Calculated properties

crystal & symmetry & method & result & expt. \\
\hline
Ca3SbN & Pm-3m & HSE06 & calculated least direct gap 1.10 eV; calculated band gap with spin-orbit coupling 0.97 eV & - \\
Zr₂AsTe₂ & R3̄m, No. 166 & PBEsol & phonon-limited resistivity at 300 K 39.1 μΩ cm & - \\
MoAl₄ & Im3̄m, No. 229 & r2SCAN & density 3.34 g/cm³; energy above competing phases 249 meV/atom; cohesive energy 4.05 eV/atom & MoAl4 (Cm): density 4.287 g/cm³ (X-ray) \\
SbCl₄F & I4̄, No. 82 & an independent-particle absorption spectrum (r2SCAN+rVV10, shifted to HSE06's gap) & birefringence at 589 nm 0.129; refractive index at 589 nm 1.82; calculated height of the onset of absorption above the band gap 0.23 eV & - \\
Hf₂TlC MAX phase & - & r2SCAN & volume 17.8 Å³/atom & - \\
Tb4Sb3 & I-43d & r2SCAN & volume 27.9 Å³/atom & volume 27.44 Å³/atom (diffraction) \\
PaScTc2 & Fm-3m & r2SCAN & energy of formation -0.36 eV/atom & - \\
Bi₂Sn₂Te₅ & P3̄m1, No. 164 & optB86b-vdW & volume 33.5 Å³/atom & - \\